First-principles data

Task: estimate the DFT-HSE06 result for Ti6Nb3NiPd2 in #65.
Answer: volume 16.0 Å³/atom

Q: What does DFT-r2SCAN give for MgSc3Ir2 in #123?
A: The volume is 19.4 Å³/atom.

As measured, Al2O3 (C2/m) has a volume of 9.37 Å³/atom (diffraction).
Q: What does DFT-r2SCAN give for θ-Al2O3?
A: The volume is 9.4 Å³/atom.

When unstrained SrSiO3 (C2/c) is measured, the volume is 14.92 Å³/atom (293 K, diffraction).
Task: estimate the PET-MAD-S 1.6 (machine-learned potential) result for SrSiO3 in Pm-3m (-0.8% uniaxial strain along [110]).
Answer: volume 9.8 Å³/atom